First-principles data

rock-salt HfC [Fm-3m] by PBE -> volume per atom 13 Å3/atom
ordered Cd₀.₂₅Zn₀.₇₅O [P4̄3m] by PBEsol -> volume per atom 13 Å3/atom
Ruddlesden-Popper Ba₂SnO₄ by PBEsol -> volume per atom 16 Å3/atom; vs experiment: volume 16.17 Å³/atom (diffraction)
hexagonal diamond Si [P6₃/mmc], +0.8% uniaxial strain along [11-20] by PET-OMAD-S (machine-learned potential) -> volume per atom 20 Å3/atom; vs experiment: unstrained Si (Fd-3m): volume 20.02 Å³/atom (300 K, diffraction)
AlB2-type ZrB2 [P6/mmm], +1.6% uniaxial strain along [11-20] by r²SCAN -> volume per atom 10 Å3/atom; vs experiment: unstrained ZrB2 (P6/mmm): volume 10.18 Å³/atom (diffraction)
WMoB [P3m1] by LDA -> volume per atom 12 Å3/atom
rock-salt BaTe [Fm-3m] by PBE -> volume per atom 44 Å3/atom; vs experiment: volume 42.62 Å³/atom (diffraction)
zinc-blende InP [F4̄3m], -0.5% uniaxial strain along [111] by PBEsol -> volume per atom 25 Å3/atom; vs experiment: unstrained InP (F-43m): volume 25.03 Å³/atom (diffraction)
wurtzite CdTe by Stillinger-Weber (force field) -> volume per atom 34 Å3/atom; vs experiment: CdTe (F-43m): volume 34.01 Å³/atom (diffraction)
CaMg₂Sb₂ [P3̄m1] by rev-vdW-DF2 -> volume per atom 29 Å3/atom; vs experiment: volume 28.51 Å³/atom (diffraction)
TiAlN₂ [I4̄2d] by PBEsol -> volume per atom 11 Å3/atom
IrO₂ [P4₂/mnm], -2.4% biaxial strain in the (001) plane by PBE -> volume per atom 10 Å3/atom; vs experiment: unstrained IrO2 (P42/mnm): volume 10.68 Å³/atom (diffraction)
hcp Zn by PET-OMAD-S (machine-learned potential) -> volume per atom 14 Å3/atom; vs experiment: volume 15.21 Å³/atom (diffraction)
alpha-alane (AlH₃) by PBE -> volume per atom 9 Å3/atom; vs experiment: AlH3 (Pnnm): volume 9.52 Å³/atom (293 K, diffraction)
hcp Y [P63/mmc] by r²SCAN -> volume per atom 33 Å3/atom; vs experiment: volume 33.18 Å³/atom (diffraction)
zinc-blende ZnSe, -1% biaxial strain in the (111) plane by PBE -> volume per atom 23 Å3/atom; vs experiment: unstrained ZnSe (F-43m): volume 22.76 Å³/atom (diffraction)
PtCuAl₄ [I422] by optB88-vdW -> volume per atom 16 Å3/atom
K₄BeAs₂ [R3̄m] by PBEsol -> volume per atom 34 Å3/atom; vs experiment: volume 34.33 Å³/atom (diffraction)
CaCd₂P₂ [P3̄m1], +2.4% biaxial strain in the (0001) plane by PET-OMAD-S (machine-learned potential) -> volume per atom 22 Å3/atom; vs experiment: unstrained CaCd2P2 (P-3m1): volume 22.28 Å³/atom (diffraction)
NbW₂CN₂ [P6̄m2] by r²SCAN -> volume per atom 10 Å3/atom
ZnTe [F-43m], +3% uniaxial strain along [111] by PET-MAD-S 1.6 (machine-learned potential) -> volume per atom 29 Å3/atom; vs experiment: unstrained ZnTe (F-43m): volume 28.22 Å³/atom (diffraction)
beta-SnTe by r²SCAN -> volume per atom 32 Å3/atom; vs experiment: volume 31.45 Å³/atom (diffraction)
AuCu3-type YIn3 [Pm-3m], at 6 GPa by LDA -> volume per atom 21 Å3/atom; vs experiment: YIn3 (Pm-3m) at ambient pressure: volume 24.33 Å³/atom (diffraction)
Ca3PbTe4 [Pm-3m] by PET-OMAD-S (machine-learned potential) -> volume per atom 32 Å3/atom
carobbiite (KF), at 5 GPa by rSCAN -> volume per atom 17 Å3/atom; vs experiment: KF (Fm-3m) at ambient pressure: volume 19.11 Å³/atom (diffraction)
Li [Im-3m], +0.8% biaxial strain in the (001) plane by PET-OMAD-S (machine-learned potential) -> volume per atom 20 Å3/atom; vs experiment: unstrained Li (Im-3m): volume 21.63 Å³/atom (293 K, diffraction)
ordered Sc₀.₅Ga₀.₅N [P3m1] by PBE -> volume per atom 13 Å3/atom
RuTi2C2N [P-3m1] by PBEsol -> volume per atom 10 Å3/atom
ordered Ga₀.₅Al₀.₅As [P3m1], +1.2% uniaxial strain along [0001] by PBEsol -> volume per atom 23 Å3/atom
fcc Ca, at 2 GPa by PET-MAD-S 1.6 (machine-learned potential) -> volume per atom 39 Å3/atom; vs experiment: Ca (Fm-3m) at ambient pressure: volume 43.63 Å³/atom (299 K, diffraction)
MoPt2-type VNi₂ by LDA -> volume per atom 11 Å3/atom; vs experiment: volume 11.57 Å³/atom (diffraction)
ordered Hg₀.₅Cd₀.₅S [R3m] by Stillinger-Weber (force field) -> volume per atom 25 Å3/atom